Within r2SCAN meta-GGA, BaGeSrZn (F-43m, #216) is found to have a ΔEf of -0.43 eV atom⁻¹.
When TiO2 (P42/mnm) is measured, the volume is 10.41 Å³/atom (diffraction). Within r2SCAN meta-GGA, titanium dioxide (P2/m, #10) is found to have a cell volume per atom of 12.8 Å³ per atom.
Experimentally, ScN (Fm-3m) has a band gap of 0.9 eV. Within r2SCAN meta-GGA, rock-salt scandium nitride (Fm-3m, #225) is found to have a calculated E_gap of 0.33 eV.
A (100) slab of O5Sb2Si (Cmc2_1, #36) was studied in r2SCAN meta-GGA, where its valence band maximum below the vacuum level equals 7.39 eV.
Within r²SCAN+rVV10, a (0001) slab of BiLa3O3Se3 (R-3m, #166) is found to have a valence band maximum below the vacuum level of 6.26 eV.
Cs3IS2Se2SiSr (P2_1/c, #14) was studied in r2SCAN meta-GGA, where its cell volume per atom equals 36.9 Å³ per atom.
Within Boltzmann equation in r²SCAN+rVV10, AgCdRbTe2 (Pnma, #62) is found to have an average relative linewidth ⟨Γ/ω⟩ at 300 K from the r2SCAN phonon Boltzmann equation of 8.15 %.
CaCuO6Pt2 (Cmmm, #65) was studied in r2SCAN meta-GGA, where its ΔEf equals -1.26 eV atom⁻¹.